DFT results

## Cs2AgBiCl6 (Fm-3m), lattice fixed to that of Cs2AgInCl6
PBE results
calculated band gap: 1.71 eV
observed: unstrained Cs2AgBiCl6 (Fm-3m): optical gap = 2.61 eV (UV-vis absorption)

## Sr2TiNbO6 (I4/m), +3% biaxial strain in the (001) plane, other dimensions held
PBEsol results
mean distance to the nearest neighbour: 2.164 Å
shortest distance from Ti to its first shell of neighbours: 1.973 Å
longest distance from Ti to its first shell of neighbours: 2.030 Å

## ordered Cs0.5Li0.5PbBr3 (P4/mmm)
PET-OMAD-S (machine-learned potential) results
volume: 40.0 Å³ per atom

## TiNiTl (P-62m)
SevenNet-0 (machine-learned potential) results
remark: doubtful: it relaxed to a cell whose proportions differ from the given one's by over 8%
elastic constant C11: 88.18 GPa
elastic constant C12: 155.1 GPa
elastic constant C13: 109.7 GPa
elastic constant C33: 131.2 GPa
elastic constant C44: 49.88 GPa

## LiBiHf2O6 (I-42m), 4 GPa
PBEsol results
remark: doubtful
hole mass (harmonic mean over directions): 1.201 m_e

## MgTiGeO5 (Amm2), -1.2% equibiaxial strain in (010)
r2SCAN+rVV10 results
remark: doubtful
hole mass (harmonic mean over directions): 1.106 m_e

## ordered W0.5Mo0.5O3 (P4cc), -0.5% equibiaxial strain in (100)
PBEsol results
remark: doubtful
shortest distance from W to its first shell of neighbours: 1.752 Å

## ordered Mg0.5Zn0.5Se (P3m1)
PBEsol+U results
mean electron effective mass: 0.13 electron masses

## Sn5SiGe6 (P31m), [1-100]–[11-20] shear strain: +3%
PBEsol results
calculated band gap: 0.00 eV

## NbZrCN (P4/mmm), -1% uniaxial strain along [100]
LDA results
volume: 11.2 Å³ per atom

## Pb3STe2 (I4/mmm), +1.2% uniaxial strain along [001]
PBE results
volume: 33.5 Å³ per atom

## CaSn3Se2S2 (P4/mmm)
PET-MAD-S 1.6 (machine-learned potential) results
volume: 25.9 Å³ per atom